Calculations on NiHg4 (space group Im-3m) with DFT (PBEsol) yield a volume per atom of 22.0 Å³/atom.

Calculations on Cu2NiPt (space group #12) (+1.5% biaxial strain in the (010) plane) with DFT (PBE) yield a volume per atom of 12.9 Å³/atom.

With DFT (PBEsol), we obtain for SnInAg2 (space group #156) (-0.8% biaxial strain in the (0001) plane) a volume per atom of 20.8 Å³/atom.

Calculations on Ta4AlC3 (space group P63/mmc) with DFT (PBEsol) yield a volume per atom of 12.6 Å³/atom. As measured, it has a volume of 12.64 Å³/atom (293 K, diffraction).

Calculations on HfGeO4 (space group P-421m) with revTPSS yield a volume per atom of 11.1 Å³/atom. In experiments on HfGeO4 (I41/a), the volume is 10.34 Å³/atom (diffraction).

Calculations on Cd4Se3Te (space group #156) with Stillinger-Weber (force field) yield a volume per atom of 29.2 Å³/atom.

Calculations on CdZnO2 (space group #123) (+3.6% biaxial strain in the (100) plane) with SCAN yield a volume per atom of 12.1 Å³/atom.

With MACE-MPA-0 (machine-learned potential), we obtain for CuAu-ordered InGaSb2 (at 4 GPa) a volume per atom of 30.5 Å³/atom.

With DFT (PBEsol), we obtain for TiPtSi (space group Pnma) a volume per atom of 14.5 Å³/atom.

Calculations on ZrPbO3 (space group #38) (-3% biaxial strain in the (001) plane) with DFT (PBE) yield a volume per atom of 14.5 Å³/atom. Experiment gives unstrained ZrPbO3 (Amm2) a volume of 14.36 Å³/atom (diffraction).

With GFN1-xTB (tight binding), we obtain for Si7C (space group #215) a volume per atom of 18.9 Å³/atom.

With PBE+D4, we obtain for InCdTeSe (space group #123) (+4.5% uniaxial strain along [110]) a volume per atom of 27.0 Å³/atom.